Calculated properties

## (100) Ac1 O1 P1 Zn1 surface (space group #129), 18.3 Å thick film
HISS results
theoretical bandgap: 1.92 eV

## SrMgAg (space group P4/nmm), (100) surface, 4.5 Å film
HSE06 results
theoretical bandgap: 0.00 eV

## Zr2AuGe2 (space group P4/mbm), (100) surface, 3.4 Å film
HISS results
theoretical bandgap: 0.00 eV

## Ba2 Pb1 Sr2 Te5 (space group #38)
TASK results
theoretical bandgap: 2.31 eV

## (101) Ca2 Pd3 Sc1 surface (space group #123), 9.6 Å thick film
PBEsol results
theoretical bandgap: 0.00 eV

## CdZn3S2Se2 (space group Cm)
HSE06 results
theoretical bandgap: 2.35 eV

## ordered Mg0.5Zn0.5S (space group #156)
GW (G₀W₀@r2SCAN) results
theoretical bandgap: 4.21 eV

## digallium pentatelluride (Ga2Te5) (space group #36), sheet, 1-layer
HSE12s results
theoretical bandgap: 1.50 eV
measured: Ga2Te5 (I4/m): smallest direct gap = 1.36 eV (film, optical absorption corrected for scattering)

## (001) Se1 Te1 surface (space group #19), 11.2 Å thick film
HSE06 results
theoretical bandgap: 1.12 eV
measured: bulk Se0.5Te0.5 (alloy, P3121): optical gap = 0.75 eV (approximate, nominal composition, optical absorption)

## (110) Pd3 Ru1 Sc4 surface (space group #123), 4.5 Å thick film
HSE06 results
theoretical bandgap: 0.00 eV

## B3 Ba3 Li1 N6 Sr1 (space group #166)
HSE12s results
theoretical bandgap: 3.31 eV

## (111) L12 Co3Pd surface, 6.2 Å thick film
r2SCAN results
theoretical bandgap: 0.00 eV

## Ag1 Hg1 Li1 Se4 Si1 (space group #7)
M06-SX results
theoretical bandgap: 2.00 eV

## Co1 Ni3 Pt4 (space group #1)
PBEsol results
theoretical bandgap: 0.00 eV

## Pb6 S2 Se3 Te1 (space group #5)
evGW0@r2SCAN results
theoretical bandgap: 0.71 eV

## (101) Ca1 Cu4 Zn4 surface (space group #87), 11.4 Å thick film
HSE06 results
theoretical bandgap: 0.00 eV